DFT results

compound  symmetry  case  theory  result  experiment
hcp Al  -  -  DFT-PBE  unit-cell parameter a 2.859 Å; c-axis length 4.710 Å; crystal density 2.688 g/cm3; average nearest-neighbor distance ⟨d_NN⟩ 2.859 Å; minimum nearest-neighbour distance 2.859 Å  Al (Fm-3m): density 2.7 g/cm³ (cast)
Si2CGe  P3m1  -  DFT-PBEsol  unit-cell parameter a 3.413 Å; c-axis length 5.937 Å; crystal density 3.904 g/cm3; average nearest-neighbor distance ⟨d_NN⟩ 2.031 Å; minimum nearest-neighbour distance 1.907 Å  -
1T-TiSe2  -  selenium-site antimony (Sb(Se)), 1 out of 18  r2SCAN+D3(BJ)  unit-cell parameter a 3.541 Å; c-axis length 6.003 Å; average distance from the impurity site to the 3 nearest atoms 2.801 Å; volumetric strain based on volume per atom -0.368 %  -
Na2PtO2  Immm  -  DFT-PBE  unit-cell parameter a 3.174 Å; b 4.650 Å; c-axis length 9.595 Å; crystal density 6.403 g/cm3; average nearest-neighbor distance ⟨d_NN⟩ 2.182 Å; minimum nearest-neighbour distance 2.068 Å  a = 3.119, b = 4.585, c = 9.588 Å (diffraction, on the paper's own axes)
NbSnS2Se2  P2/m  P substituting for S, 1 in 8  PBE+D3(BJ)  unit-cell parameter a 5.792 Å; b 3.571 Å; c-axis length 6.545 Å; average distance from the impurity site to the 3 nearest atoms 2.579 Å; volumetric strain based on volume per atom -0.039 %  -
Lu2CdS4  I4_1/amd  -  DFT-PBE  unit-cell parameter a 7.860 Å; c-axis length 11.11 Å  -
W2MoVS8  P3m1  sulfur-site antimony (Sb(S)) (site 6 of 8), with 12.5% antimony  PBE+D3(BJ)  unit-cell parameter a 3.144 Å; c-axis length 24.77 Å; average distance from the impurity site to the 3 nearest atoms 2.896 Å; volumetric strain based on volume per atom 3.191 %  -
corundum-type In2O3  R-3c  Ge substituting for In, 12.5% Ge  DFT (r2SCAN)  unit-cell parameter a 5.482 Å; c-axis length 14.49 Å; average distance from the impurity site to the 6 nearest atoms 1.979 Å; volumetric strain based on volume per atom -1.973 %  -
ZnAl2  P-3m1  aluminum-site gallium (Ga(Al)), biaxially strained by -3% in the (0001) plane ({111} in cubic notation), 5.56% replaced by gallium  DFT-PBE  unit-cell parameter a 2.741 Å; c-axis length 7.187 Å; average distance from the impurity site to the 12 nearest atoms 2.820 Å; volumetric strain based on volume per atom 0.449 %  -
ScSbSe2Te  R3m  -  PBE+D3(BJ)  unit-cell parameter a 3.983 Å; c-axis length 28.63 Å; crystal density 5.727 g/cm3; average nearest-neighbor distance ⟨d_NN⟩ 2.790 Å; average spacing between neighboring layers 9.543 Å  -
Na2Ag2TeSe  P4mm  -  DFT-PBEsol  unit-cell parameter a 4.345 Å; c-axis length 7.311 Å; crystal density 5.635 g/cm3; average nearest-neighbor distance ⟨d_NN⟩ 2.882 Å; average distance between Ag and its 12 nearest neighbours 3.055 Å  -
K3Au3Sb2  R-3m  -  DFT-PBEsol  unit-cell parameter a 6.139 Å; c-axis length 21.57 Å  a = 6.198, c = 21.52 Å (diffraction)